LAK predicts that the Cs2PdSb2 (0 1 0) surface in No. 63 (7.5 Å thick) has an ionization potential of 2.36 eV.

rVV10 predicts that a sheet of TaPtSe3Te in Cm (1 layer) has a computed band gap of 0.00 eV.

optB86b-vdW gives a Ta_{Zr} center in Cs2ZrO3 in No. 63 (1/6 substitution) a computed widest gap near the Fermi level of 3.865 eV and a computed gap between filled and empty levels of 0.000 eV.

HSE06 gives a Sb_{Ti} center in δ-TiN (1/27 substitution) a density of states within about 0.4 eV of the Fermi level of 0.295 states/eV per atom.

PBEsol predicts that SrNi4O8 in No. 166 has an energy of formation of -1.20 eV per atom.

HSE06 gives the MgLaAgSi2 (1 0 0) surface in No. 119 (4.2 Å thick) an ionization potential of 3.19 eV.

PBEsol gives a (001) surface slab of HfNb6Mo2 (roughly 9 angstroms thick, using the ordered phase's crystallographic axes, outermost niobium atoms replaced by tantalum) a computed band gap of 0.00 eV.

r2SCAN predicts that the Y2FeGa6 (1 1 1) surface in No. 225 (14.8 Å thick) has a net moment of 0.26 μB per atom.

PBEsol predicts that a neutral Co-on-V antisite in V2CoNiSi2 in P-4m2 (24-atom cell) (remark: doubtful: the result may have an error that comes from the set-up or the analysis) has a mean outward shift of the defect site's first shell of neighbours of -0.005 Å.

DD-RSH-CAM predicts that Lu2O3 in No. 167 has a computed widest gap near the Fermi level of 7.399 eV and a computed gap between filled and empty levels of 7.399 eV. Experiment gives Lu2O3 (Ia-3) a band gap of 5.5 eV (optical edge).

LDA gives the W (1 1 0) surface in No. 223 (15.1 Å thick) a computed band gap of 0.00 eV. When bulk W (β, Pm-3n) is measured, the band gap is 0 eV (a metal, no gap).

rev-vdW-DF2 gives the (10-10) surface of La3RhAl3Sn2 in P-62m (12.9 Å film) a density of states within about 0.2 eV of the Fermi level of 0.585 states/eV per atom.

mTASK predicts that the ZrIn2Ga (1 0 0) surface in No. 139 (8.2 Å thick) has a density of states within about 0.2 eV of the Fermi level of 0.629 states/eV per atom.

r2SCAN predicts that a Zr_{Ti} center in TiPtGa in No. 194 (1/12 substitution) has a substitution energy of -0.20 eV.

r2SCAN gives a Si_{Co}⁰ center in SrCoSi in No. 129 (supercell of 24 atoms) a density of states within about 0.4 eV of the Fermi level of 0.592 states/eV per atom.

r²SCAN+SOC gives Sr8Cu7Pd in No. 38 (two dopants in close proximity) (remark: doubtful: it includes the strain energy of another functional's geometry) an interaction energy of the pair (negative for attraction) of 0.222 eV.